DFT results

compound  symmetry  system  functional  remark  mean atomic volume [Å³ per atom]  measured
In$_{5}$Sb$_{3}$S$_{3}$  Pmm2  -  PET-OMAD-S (machine-learned potential)  -  32.7  -
Pb$_{3}$Cl$_{4}$Br$_{2}$  P$\bar{3}$m1  -  hybrid DFT (HSE06)  -  30.5  -
vanadium copper carbide V$_{5}$CuC$_{2}$  Immm  -  DFT-PBEsol  -  10.9  -
sodium lithium silver iodide NaLi$_{2}$AgI$_{4}$  Ama2  -  DFT-PBEsol  -  34.8  -
intermetallic Ag$_{2}$Cu$_{5}$  I4/mmm  initial space group: Immm  SevenNet-l3i5 (machine-learned potential)  -  13.6  -
intermetallic Co$_{2}$Sn$_{3}$  P$\bar{4}$c2  -2% isotropic strain within the (001) plane  MACE-MPA-0 (machine-learned potential)  -  17.8  -
palladium nickel copper antimonide PdNiCuSb  Pmmm  -  DFT (LDA)  -  13.7  -
AgAlTe2  I-42d  +1.5% biaxial strain in the (100) plane  hybrid DFT (HSE06)  -  31.1  unstrained AgAlTe2 (I-42d): volume = 29.31 Å³/atom (diffraction)
Ir5Co  C2/m  spins parallel  BLYP  doubtful  14.7  -
SbP  C2/m  -  PET-OMat-S (machine-learned potential)  -  28.5  -
lanthanum copper antimonide LaCuSb  P6$_{3}$/mmc  -  hybrid DFT (HSE06)  -  24.8  -
Li$_{4}$Cl$_{2}$IBr  I$\bar{4}$  -  DFT (LDA)  -  23.0  -